DFT results

- 1T-VSe2 (P-3m1), +1.6% biaxial strain in the (0001) plane: HSE06+D3(BJ) (remark: without LO-TO splitting) highest Γ-point phonon frequency 344 1/cm
- RbAg3Te2 (rubidium silver telluride) (P-3m1): PBEsol ΔEf -0.27 eV atom⁻¹
- Hf2 S2 Se4 Sn1 (P3m1): rVV10 (remark: without LO-TO splitting) highest Γ-point phonon frequency 307 1/cm
- HgSnF6 (mercury tin fluoride) (R-3): r²SCAN lowest optical-branch frequency at the BZ center (negative for an imaginary mode) 87.77 1/cm, ε∞ (isotropic average) 2.452, n_avg (long-wavelength limit, mean over directions) 1.566
- As3 B2 Ga1 In1 Sb1 (Cm): PBEsol V/N 19.9 Å^3/atom
- CoCu2In intermetallic (P4/mmm): r²SCAN (remark: doubtful: the run may have ended in a false, metastable or unconverged electronic or spin state) e-ph resistivity at 300 K (I ∥ ab) 9.871 μΩ cm, c-axis resistivity due to electron-phonon scattering at 300 K 20.14 μΩ cm, λep 0.158, electronic MFP λe (T = 300 K) 14.58 nm
- As4 O1 S3 (P1), (001) plane strained biaxially by +3%, remaining dimensions unchanged: N12-SX calculated energy gap 0.90 eV
- Ac1 Ag1 O1 S1 (P4/nmm), lattice parameters set to AcAgOSe values: r²SCAN calculated energy gap 1.47 eV
- S3 Te1 W2 (Pm): vdW-DF-cx calculated energy gap 0.97 eV
- HfTi3Ga2N2 (hafnium titanium gallium nitride) (P3m1): PBEsol B0 169 GPa
- SrLaAg2Bi2 (P-3m1): HSE06 calculated energy gap 0.00 eV
- I6 Lu1 Sb1 (C2), (001)-plane biaxial strain: +1%: HSE06+D3(BJ) calculated direct gap Eg,dir 3.115 eV, ΔE vs. the undeformed cell 0.898 meV/atom, average in-plane stress (tensile positive) 0.362 GPa
- Al1 Ba3 Ga2 La3 Si3 (C2), lattice parameters set to Ca3La3AlGa2Si3 values: mBEEF mean density of states in a window of roughly ±0.4 eV centred on EF 0.521 states/eV per atom
- Ca2PbWO6 (calcium lead tungsten oxide) (C2/m): OFR2 (remark: doubtful: the cell and its end members may not have kept one structure) excess enthalpy over a mechanical mixture of C2/m Ca3WO6 and C2/m Pb3WO6 58.10 meV/atom
- α-rubidium azide: PET-OMAD-S (machine-learned potential) V/N 18.2 Å^3/atom
- WCuPtNi intermetallic (I-4m2): HSE06 calculated energy gap 0.00 eV
- Ge1 S1 Sn1 Te1 (Pm), (100)-plane biaxial strain: -1%: rev-vdW-DF2 V/N 28.8 Å^3/atom
- NaCdBi intermetallic (F-43m): PBEsol (remark: doubtful; without LO-TO splitting) highest Γ-point phonon frequency 166 1/cm
- LaTaO4 (I41/a): r²SCAN V/N 14.1 Å^3/atom; vs measured: LaTaO4 (Cmc21): volume 13.63 Å³/atom (diffraction)
- MgZn7S5Se3 (P3m1): PBEsol V/N 20.7 Å^3/atom
- Y4ZnGa3 intermetallic (P4/mmm): PET-OMat-S (machine-learned potential) ΔEf -0.56 eV atom⁻¹
- SrIn2Se4 (strontium indium selenide) (I422): PET-OMat-S (machine-learned potential) lowest optical-branch frequency at the BZ center (negative for an imaginary mode) 39.38 1/cm
- Sc3RbCu2O6 (C2/m): HSE06 (remark: doubtful: the cell and its end members may not have kept one structure) excess enthalpy over a mechanical mixture of R-3m ScCuO2 and R-3m ScRbO2 129.9 meV/atom
- InGaBr6 (indium gallium bromide) (C2): RS-DDH+SOC calculated energy gap 4.37 eV
- TiV2MoN4 (titanium vanadium molybdenum nitride) (P3m1): r²SCAN B0 334 GPa
- ScAsTe (P4/nmm): r²SCAN V/N 22.4 Å^3/atom
- C4 Ge7 Sn1 (P3m1), under uniaxial strain of -0.5% in the [11-20] direction: r²SCAN V/N 15.9 Å^3/atom
- Br3 Cd1 Cl3 Rb1 Sb1 (P1), under uniaxial strain of -1.6% in the [100] direction: PET-OMat-S+D3(BJ) (machine-learned potential) ΔE vs. the undeformed cell 0.407 meV/atom, σ (uniaxial, tension positive) -0.244 GPa
- BaMgBiH (barium magnesium bismuth hydride) (P4/nmm): HSE06 (remark: without LO-TO splitting) highest Γ-point phonon frequency 733 1/cm
- Hf4 Se1 Te3 (I4mm): r²SCAN mean density of states in a window of roughly ±0.4 eV centred on EF 0.581 states/eV per atom
- Ga4AlN5 (gallium aluminum nitride) (I-4m2), P = 2 GPa: PBEsol (remark: without LO-TO splitting) highest Γ-point phonon frequency 769 1/cm
- GaAl4P5 (gallium aluminum phosphide) (R3m), lattice parameters set to GaAl4As5 values: AM05 calculated energy gap 1.60 eV